At the r²SCANh level, rhombohedral Sr6CdHf(BO3)6 (R-3, No. 148) shows a net moment of 0.0 μB per atom. According to r2SCAN, cubic Y4Si3 (I-43d, No. 220) (remark: only rough, in a semimetal) has a ratio of the second-greatest to the greatest of the three principal plasma energies of 1. According to r2SCAN, tetragonal LaCdO (P4/nmm, No. 129) has an energy of formation of -2.2 eV per atom. According to HSE06, hexagonal rubidium hexafluoromanganate(IV) (remark: the magnetic order is undecided) has a net moment of 0.3 μB per atom. According to HSE06, AgInSeS (I212121) has a net moment of 0.0 μB per atom. According to r²SCAN+rVV10, 1T-hafnium ditelluride (P-3m1, No. 164) has a mean absorption of a small sphere in water from 400 to 700 nm of 19.4 μm² per μm³. According to AMSET without the carriers' screening of phonons (r²SCAN's bands fitted to HSE06's, with spin-orbit coupling), monoclinic Ag2In2GeS6 (Cc, No. 9) has a share of polar phonons in the pure crystal's scattering of electrons at 600 K of 98 %, a ratio of the best axis's peak power factor with electrons at 600 K by AMSET to the worst axis's at that doping of 1.3, a peak power factor with electrons at 600 K by AMSET along the best axis of 3.6 μW/(cm K²), a conductivity with 10¹⁹ electrons per cm³ at 600 K by AMSET of 53 S/cm and a mobility with 10¹⁹ electrons per cm³ at 600 K by AMSET of 33 cm²/(V s). At the r2SCAN level, monoclinic Mg2Ni5B4 (C2/m, No. 12) shows a density of 5.61 g/cm³, an energy above competing phases of 210 meV/atom, a cohesive energy of 4.84 eV/atom and a states at Fermi level of 0.45 per eV per atom. Experiment gives B2MgNi2.5 (alloy, P6222) a density of 5.34 g/cm³ (measured density). According to HSE06, orthorhombic RbY(SeO3)2 (Pnma, No. 62) has a calculated band gap of 5.7 eV. According to r²SCAN, for the best-conducting or the mean polarisation, Sc2OsPb (Fm-3m) (remark: above a zero of ε1 at 0.74 eV that is too damped to count) has an energy of the lowest plasmon for the best-conducting or the mean polarisation of 12.96 eV. At the r2SCAN level, orthorhombic perovskite samarium scandate shows a volume of 13 Å³ per atom. Measurements on SmScO3 (Pnma) find a volume of 12.70 Å³/atom (diffraction). According to r2SCAN, In4C3 (R-3m) has a volume of 17 Å³ per atom. According to r²SCAN+U, monoclinic Ba2Cu(AsO4)2 (C2/m, No. 12) has a volume of 17 Å³ per atom. According to r2SCAN, tetragonal NiTaO4 (I41md, No. 109) has a density of 7.93 g/cm³, an energy above competing phases of 55 meV/atom and a cohesive energy of 6.19 eV/atom. At the r²SCAN+rVV10 level, orthorhombic InAsSe (Pbam, No. 55) (temperature: 300, grain: 20) shows a lattice thermal conductivity along c at 300 K by the Boltzmann equation in r2SCAN of 10.64 W/(m K). At the r2SCAN level, Ca4In2N (I41/amd) shows a density of 3.86 g/cm³, an energy above competing phases of -36 meV/atom, a cohesive energy of 3.36 eV/atom and a states at Fermi level of 0.28 per eV per atom. Experimentally, Ca4In2N (tetragonal) has a density of 3.82 g/cm³ (X-ray density from lattice parameters). At the AMSET (on HSE06's bands) level, rhombohedral InGeTe3 (R-3, No. 148) (wavelength: 980, thickness: 1500, diameter: 20, bias: 2, gap: HSE06, bands: hse06, hole mobility: 45) (remark: with an input set by hand) shows a mobility of electrons in the photodiode of 304.5 cm²/(V s). At the r²SCAN+U level, monoclinic Cd3V2O8 (cadmium orthovanadate) (C2/m, No. 12) shows a shear modulus of 40 GPa and a Young's modulus of 107 GPa. At the r2SCAN level, Ti3SnC2 MAX phase shows a volume of 13 Å³ per atom. According to r2SCAN, Li4OsO5 (I4/m) has a net moment of 0.0 μB per atom. According to r2SCAN, the tetragonal Cs4TeO5(112) surface (I4, No. 79) has a surface energy of 0.3 J/m². At the r²SCAN+rVV10 level, cubic SiAs4Se8 (F-43m, No. 216) shows a volume of 25 Å³ per atom. At the r²SCAN+rVV10 level, L12 CrPt3 shows a mean ε2 of the transitions between bands from 800 to 2500 nm of 36.8, a mean absorption of a small sphere in water from 700 to 1350 nm of 4.1 μm² per μm³ and a mean absorption of a small sphere in water from 400 to 700 nm of 9.4 μm² per μm³. According to r²SCAN+U, Ba2MgMoO6 (Fm-3m) has a density of 6.14 g/cm³ and an energy above competing phases of -39 meV/atom. At the r²SCAN's bands fitted to HSE06's (with spin-orbit coupling) level, rhombohedral CdAlSbTe (R3m, No. 160) shows a band gap of the bands used, in HSE06 with spin-orbit coupling of 1.52 eV. At the r2SCAN level, Ta3Nb7 (C2/m) shows a shear modulus of 41 GPa and a Young's modulus of 115 GPa. At the HSE06 level, rhombohedral Ca2Pt3O8 (R-3m, No. 166) shows a calculated least direct gap of 3.08 eV. According to HSE06, on the structure from r²SCAN+U, of the electrons alone, at long wavelengths, monoclinic Pb2CoWO6 (lead cobalt tungstate) (C2/m, No. 12) has a refractive index of 2.449 and a birefringence of 0.066. According to an optimally tuned hybrid with spin-orbit coupling, clinopyroxene MgGeO3 (C2/c) has a calculated band gap of 6.0 eV. Experiment gives MgGeO3 (Pbca) an optical gap of 5.68 eV (polycrystal, 295 K, diffuse reflectance). At the the Bethe-Salpeter equation (on r²SCAN's bands) level, Ag2CrO4 (Pnma) shows a binding energy of the lowest singlet exciton by the Bethe-Salpeter equation of 0.506 eV, a height of the lowest singlet exciton above the lowest triplet of 133.7 meV, a separation of the lowest singlet from the first that isn't dark of 0.000 meV and a height of the first bright exciton above the lowest singlet of 0.000 meV. At the r²SCAN with independent particles and HSE06's gap, at long wavelengths level, In3AlP4 (I-42m) (gap: HSE06, wavelength: 589, thickness: 500) shows a long-wave refractive index by independent particles of 2.91 and a long-wave birefringence by independent particles of 0.010. According to the Bethe-Salpeter equation for an X-ray absorption spectrum (on r²SCAN's bands), CaSi7N10 (Pc) (remark: at one of N's 10 sites) has a cross-section at the first peak of the N K edge by the Bethe-Salpeter equation of 1.51 Mb.